First-principles data

ordered PbGe0.5Si0.5 in R3m by DFT (PBE) -> cell volume per atom 29 Å³/atom
HfPtSi in F-43m by DFT (PBE) -> cell volume per atom 19 Å³/atom; vs lab value: HfPtSi (Pnma): volume = 15.91 Å³/atom (diffraction)
NiPb3P4 in I-42m, at 4 GPa by PET-OMat-S (machine-learned potential) -> cell volume per atom 24 Å³/atom
ordered AlP0.5As0.5 in R3m by DFT (PBEsol) -> cell volume per atom 22 Å³/atom
LuAlO3 in C2/m, at 2 GPa by PET-OMat-S+D3(BJ) (machine-learned potential) -> cell volume per atom 11 Å³/atom
NbZr3O8 in I4/mmm by PET-OMAD-S (machine-learned potential) -> cell volume per atom 11 Å³/atom
Pb3Ru2S7 in C2/m, at 1 GPa by PET-MAD-S 1.6 (machine-learned potential) -> cell volume per atom 22 Å³/atom
La3RuAl2O9 in P4/mmm by DFT (PBE) -> cell volume per atom 12 Å³/atom
CuSbCl4 in C2/m by PBE+D3(BJ) -> cell volume per atom 25 Å³/atom
MgZn2SeTe2 in Imm2, -1.6% isotropic strain within the (001) plane by PET-OMat-S+D3(BJ) (machine-learned potential) -> cell volume per atom 27 Å³/atom
α-Ti by DFT (PBE) -> cell volume per atom 17 Å³/atom; vs lab value: volume = 17.66 Å³/atom (diffraction)
Ta2O5 in Pmm2, +1.5% [010] uniaxial strain by DFT (PBEsol) -> cell volume per atom 13 Å³/atom; vs lab value: unstrained Ta2O5 (Pmmm): volume = 12.73 Å³/atom (diffraction)